{"compound": "Ge2Sb4Se3Te5", "space_group": "R3m", "method": "HSE", "remark": "doubtful: it includes the strain energy of another functional's geometry", "ΔE_f [eV/atom]": -0.1}
{"compound": "Ba8Sb5Te", "space_group": "I-4", "system": "neutral interstitial N (N_{i}), 28-atom cell", "method": "r²SCAN", "maximum atomic displacement in the host lattice [Å]": 0.397}
{"compound": "Al7P3AsSb3", "space_group": "R3m", "system": "S substituting for P (site 2 of 3), 1 in 9", "method": "WC", "remark": "doubtful: it includes the strain energy of another functional's geometry", "substitution energy [eV]": 0.2}
{"compound": "Ti4TaAl5", "space_group": "P2/m", "system": "neutral Ta antisite on the Ti site (Ta_{Ti}) (next to 8 Al and 4 Ti), 30-atom cell, from the pure elements", "method": "OFR2", "remark": "doubtful: it includes the strain energy of another functional's geometry", "formation energy E_f [eV]": 0.3}
{"compound": "PbF3", "space_group": "Fm-3m", "method": "HSE", "calculated energy band gap [eV]": 3.4}
{"compound": "Ca3Bi3As2PSe2S", "space_group": "P1", "method": "GGA-PBEsol", "volume per atom [Å^3/atom]": 26}
{"compound": "BaZn2Sb2", "space_group": "P-3m1", "method": "optB88-vdW", "N(E) within ~0.2 eV of E_F [states/eV per atom]": 0.050}
{"compound": "Cr5B2Ge", "space_group": "I4/mcm", "system": "neutral vacant B site (Va_{B}), 32-atom cell, from the pure elements", "method": "PET-OMAD-S (machine-learned potential)", "formation energy E_f [eV]": 2.2}
{"compound": "In4HgSe3", "space_group": "Pmn21", "system": "neutral In vacancy (site 1 of 3), 32-atom cell, from the pure elements", "method": "r²SCAN", "formation energy E_f [eV]": 0.5}
{"compound": "Au4Sn3", "space_group": "I-43d", "system": "Bi replacing Sn (Bi_{Sn}), 1 in 12", "method": "r²SCAN", "average distance from the dopant site to its 8 nearest neighbors [Å]": 3.097, "per-atom volume change ΔV/V_0 [%]": 0.993}
{"compound": "Ti3Ni3Ge2Si", "space_group": "P-62m", "system": "neutral Si antisite on the Ge site (Si_{Ge}), 27-atom cell, from the pure elements", "method": "DFT-LDA", "remark": "doubtful: it includes the strain energy of another functional's geometry", "formation energy E_f [eV]": -0.3}
{"compound": "ScAgGa", "space_group": "Immm", "method": "r2SCAN+D3(BJ)-ATM", "volume per atom [Å^3/atom]": 18}
{"compound": "ScGe", "space_group": "P2_1/m", "method": "r²SCAN", "volume per atom [Å^3/atom]": 19}
{"compound": "NiSiSe", "system": "film with its surfaces parallel to the (100) planes, about 8 Å thick, with Te for the outermost Se", "method": "GGA-PBEsol", "avg. NN distance r_NN [Å]": 2.252, "thickness t measured between outermost atomic centres [Å]": 7.689, "nearest-neighbour separation between a substitutional atom and the host film [Å]": 2.509}
{"compound": "La5PSb4", "space_group": "I4/mmm", "method": "PET-MAD-S 1.6 (machine-learned potential)", "remark": "without LO-TO splitting", "top zone-centre optical mode [cm^-1]": 236}
{"compound": "CsO (110)", "space_group": "Cmce", "system": "10.6 Å film", "method": "HSE12s", "electron affinity χ [eV]": 0.7}
{"compound": "Ga3AlP3Sb", "space_group": "Pmm2", "system": "neutral Ga antisite on the Sb site (Ga_{Sb}), 32-atom cell, from the pure elements", "method": "MACE-MPA-0 (machine-learned potential)", "formation energy E_f [eV]": 0.4}
{"compound": "Sr2Hf3S8", "space_group": "C2/m", "system": "Br substituting for S (site 1 of 3), 1 in 16", "method": "GGA-PBEsol", "substitution energy [eV]": 0.7}
{"compound": "CsNaPH", "space_group": "P3m1", "system": "Ca replacing Na (Ca_{Na}), 1 in 9", "method": "r²SCAN", "remark": "doubtful: the result may have an error that comes from the set-up or the analysis", "largest on-site spin moment [μ_B]": 0.104}
{"compound": "Hf3S5Te", "space_group": "P31m", "system": "2D sheet, 4 layers", "method": "HSE06+D3", "avg. NN distance r_NN [Å]": 2.564, "thickness t measured between outermost atomic centres [Å]": 22.14, "average spacing between adjacent layers [Å]": 6.280}
{"compound": "IrRh2NiAl4 (10-10)", "space_group": "R-3m", "system": "4.8 Å film", "method": "GGA-PBEsol", "N(E) within ~0.2 eV of E_F [states/eV per atom]": 0.490}
{"compound": "Ca3Al3Si2TaO14", "space_group": "P321", "system": "Cd replacing Al (Cd_{Al}), 1 in 9", "method": "r²SCAN", "remark": "doubtful: the cell isn't fully relaxed", "net magnetic moment of the simulation cell (spin only) [μ_B]": 1, "largest on-site spin moment [μ_B]": 0.233}
{"compound": "Mg14YMn", "space_group": "P-6m2", "method": "BEEF-vdW", "N(E) within ~0.4 eV of E_F [states/eV per atom]": 0.567, "spin polarisation of the electronic states near the Fermi level [%]": -14.57, "largest on-site spin moment [μ_B]": 3.872}
{"compound": "W13Cr3", "space_group": "Amm2", "system": "Ti replacing W (Ti_{W}) (site 2 of 7), 1 in 26", "method": "r²SCAN", "N(E) within ~0.4 eV of E_F [states/eV per atom]": 0.466}
{"compound": "SrAu4Sn", "space_group": "F-43m", "system": "neutral Sn antisite on the Au site (Sn_{Au}), 24-atom cell, from the pure elements", "method": "HSE", "remark": "doubtful: it includes the strain energy of another functional's geometry", "formation energy E_f [eV]": 0.5}
{"compound": "Ag3Au3Sn4Sb4", "space_group": "P-1", "method": "OFR2", "calculated energy band gap [eV]": 0.0}
{"compound": "V5MoMn4 (101)", "space_group": "P4/mmm", "system": "11.3 Å film", "method": "HSE", "remark": "doubtful: it includes the strain energy of another functional's geometry", "γ_surf [J/m^2]": 3.7}
{"compound": "CdZn4SeTe4", "space_group": "R3m", "method": "DFT-LDA", "electron effective mass m* [m₀]": 0.06}
{"compound": "AuAg8", "system": "film with its surfaces parallel to the (110) planes, about 12 Å thick ({100} on the underlying cubic axes), with In for the outermost Ag", "method": "DFT-LDA", "electron work function [eV]": 4.1}
{"compound": "Cs3HSe2O8 phase III", "method": "GGA-PBEsol", "volume per atom [Å^3/atom]": 19, "measured": "Cs3HSe2O8 (P21/m): volume = 18.91 Å³/atom (diffraction)"}
{"compound": "TiTa2Nb5", "space_group": "I4/mmm", "system": "vanadium replacing Ti, 1 in 4", "method": "r²SCAN", "N(E) within ~0.4 eV of E_F [states/eV per atom]": 1.448}
{"compound": "YScInN3", "space_group": "Imm2", "system": "S replacing N (S_{N}) (site 2 of 3), 1 in 15", "method": "GGA-PBEsol", "a-axis length [Å]": 3.341, "b lattice parameter [Å]": 4.728, "lattice parameter c [Å]": 9.964, "average distance from the dopant site to its 6 nearest neighbors [Å]": 2.550, "per-atom volume change ΔV/V_0 [%]": 3.121}